First-principles data

Calculations on ilmenite-type NbLiO3 with PET-OMAD-S (machine-learned potential) yield a single-crystal elastic constant C44 of 20.99 GPa, a Poisson's ratio (Hill) of 0.309, a vL (polycrystal) of 5.474 km s⁻¹, a vt (polycrystal) of 2.876 km s⁻¹ and a Debye temperature from elastic constants of 430.3 K. Experiment gives NbLiO3 (R3c) a Poisson's ratio of 0.25, a longitudinal speed of sound of 6570 m/s and a Debye temperature of 560 K (calorimetric, approximate; same value from elastic constants). Experiment gives NbLiO3 (trigonal, R3c) a transverse speed of sound of 3.777 km/s (single crystal, 293 K, Hill average of single-crystal constants, adiabatic, resonance).
Calculations on B2 HfRu [Pm-3m] with PBEsol yield a single-crystal elastic constant C44 of 85.51 GPa, a Poisson's ratio (Hill) of 0.291, a vL (polycrystal) of 5.024 km s⁻¹, a vt (polycrystal) of 2.726 km s⁻¹ and a Debye temperature from elastic constants of 356.2 K.
With PBEsol, we obtain for zinc-blende InP [F-43m] (at 4 GPa) a single-crystal elastic constant C44 of 43.62 GPa, a Poisson's ratio (Hill) of 0.334, a vL (polycrystal) of 5.027 km s⁻¹, a vt (polycrystal) of 2.509 km s⁻¹ and a Debye temperature from elastic constants of 290.4 K. In experiments on InP (F-43m) at ambient pressure, the C44 is 46 GPa (single crystal, 298 K) and the Poisson's ratio is 0.292 (isotropic average of measured elastic constants). In experiments on InP (sphalerite, F-43m) at ambient pressure, the Debye temperature is 412 K (140 K, calorimetric, from heat capacity at the stated temperature). In experiments on InP (zincblende, F-43m) at ambient pressure, the longitudinal speed of sound is 5.13 km/s (300 K) and the transverse speed of sound is 3.1 km/s (300 K).
With PET-OMAD-S (machine-learned potential), we obtain for layered RhLiO2 [R-3m] a single-crystal elastic constant C44 of 35.57 GPa, a Poisson's ratio (Hill) of 0.323, a vL (polycrystal) of 5.417 km s⁻¹, a vt (polycrystal) of 2.768 km s⁻¹ and a Debye temperature from elastic constants of 438.9 K.
With MACE-MPA-0 (machine-learned potential), we obtain for ZnLiGe [P63mc] a single-crystal elastic constant C44 of 13.67 GPa, a Poisson's ratio (Hill) of 0.341, a vL (polycrystal) of 3.805 km s⁻¹, a vt (polycrystal) of 1.867 km s⁻¹ and a Debye temperature from elastic constants of 244.2 K.
With PBEsol, we obtain for zircon-type LuVO4 [I41/amd] a single-crystal elastic constant C44 of 46.49 GPa, a highest Γ-point phonon frequency of the simulation cell of 905.5 cm-1, a Poisson's ratio (Hill) of 0.334, a vL (polycrystal) of 5.906 km s⁻¹, a vt (polycrystal) of 2.946 km s⁻¹ and a Debye temperature from elastic constants of 421.9 K.
With PET-OMat-S (machine-learned potential), we obtain for ordered Sc0.5In0.5N [P3m1] a single-crystal elastic constant C44 of 48.79 GPa, a Poisson's ratio (Hill) of 0.327, a vL (polycrystal) of 6.179 km s⁻¹, a vt (polycrystal) of 3.134 km s⁻¹ and a Debye temperature from elastic constants of 421.4 K.
Calculations on 2H-AlN with PET-OMAD-S (machine-learned potential) yield a single-crystal elastic constant C44 of 104.1 GPa, a Poisson's ratio (Hill) of 0.248, a Vickers hardness HV from an empirical formula of 17.67 GPa, a vL (polycrystal) of 10.36 km s⁻¹, a vt (polycrystal) of 6.000 km s⁻¹ and a Debye temperature from elastic constants of 906.3 K. In the lab, it shows a C44 of 118 GPa (hexagonal, single crystal, 298 K), a Poisson's ratio of 0.24 (ceramic, 298 K, hot-pressed), a Knoop hardness of 1200 kgf/mm² (ceramic, 100 g load), a longitudinal speed of sound of 10.4 km/s, a transverse speed of sound of 6.396 km/s (single crystal, average of measured single-crystal elastic constants) and a Debye temperature of 950 K (wurtzite, 0 K, calorimetric).
Calculations on InBN2 [P-4m2] with PET-OMat-S (machine-learned potential) yield a single-crystal elastic constant C44 of 111.1 GPa, a Poisson's ratio (Hill) of 0.275, a vL (polycrystal) of 7.360 km s⁻¹, a vt (polycrystal) of 4.100 km s⁻¹ and a Debye temperature from elastic constants of 626.7 K.
Calculations on Al2PtTi [P3m1] with r²SCAN yield a single-crystal elastic constant C44 of 59.66 GPa, a Poisson's ratio (Hill) of 0.314, a vL (polycrystal) of 5.207 km s⁻¹, a vt (polycrystal) of 2.713 km s⁻¹ and a Debye temperature from elastic constants of 361.3 K.
With LDA, we obtain for AlWMoNi [F-43m] a single-crystal elastic constant C44 of 96.03 GPa, a Poisson's ratio (Hill) of 0.373, a vL (polycrystal) of 5.450 km s⁻¹, a vt (polycrystal) of 2.454 km s⁻¹ and a Debye temperature from elastic constants of 344.2 K.
Calculations on chalcopyrite TlCuSe2 with PET-OMAD-S (machine-learned potential) yield a single-crystal elastic constant C44 of 26.77 GPa, a Poisson's ratio (Hill) of 0.352, a vL (polycrystal) of 3.352 km s⁻¹, a vt (polycrystal) of 1.600 km s⁻¹ and a Debye temperature from elastic constants of 183.0 K.
With PBEsol, we obtain for BN [F-43m] a single-crystal elastic constant C44 of 456.2 GPa, a Poisson's ratio (Hill) of 0.123, a Vickers hardness HV from an empirical formula of 58.62 GPa, a vL (polycrystal) of 16.04 km s⁻¹, a vt (polycrystal) of 10.52 km s⁻¹ and a Debye temperature from elastic constants of 1901 K. In experiments on it, the C44 is 480 GPa, the Poisson's ratio is 0.121 (cubic, 298 K, isotropic aggregate average from single-crystal elastic constants), the Knoop hardness is 5000 kgf/mm² (cubic, approximate), the longitudinal speed of sound is 16420 m/s, or 16.42 km/s (zinc blende, average calculated from measured elastic moduli), the transverse speed of sound is 10780 m/s (zinc blende, average calculated from measured elastic moduli) and the Debye temperature is 1700 K (zincblende).
Calculations on defect chalcopyrite Ga2HgS4 with PBEsol yield a single-crystal elastic constant C44 of 33.22 GPa, a Poisson's ratio (Hill) of 0.265, a vL (polycrystal) of 3.785 km s⁻¹, a vt (polycrystal) of 2.139 km s⁻¹ and a Debye temperature from elastic constants of 252.0 K.
With PET-OMAD-S (machine-learned potential), we obtain for Ga3N2As [I-4m2] a single-crystal elastic constant C44 of 77.70 GPa, a Poisson's ratio (Hill) of 0.316, a Vickers hardness HV from an empirical formula of 7.812 GPa, a vL (polycrystal) of 5.686 km s⁻¹, a vt (polycrystal) of 2.951 km s⁻¹ and a Debye temperature from elastic constants of 402.9 K.
Calculations on alpha2-GaTi3 with PET-OMAD-S (machine-learned potential) yield a single-crystal elastic constant C44 of 73.44 GPa, a highest Γ-point phonon frequency of the simulation cell of 274.7 cm-1, a Poisson's ratio (Hill) of 0.304, a vL (polycrystal) of 6.043 km s⁻¹, a vt (polycrystal) of 3.204 km s⁻¹ and a Debye temperature from elastic constants of 425.6 K. Measurements on it find a Debye temperature of 430 K (polycrystal, calorimetric, specific heat).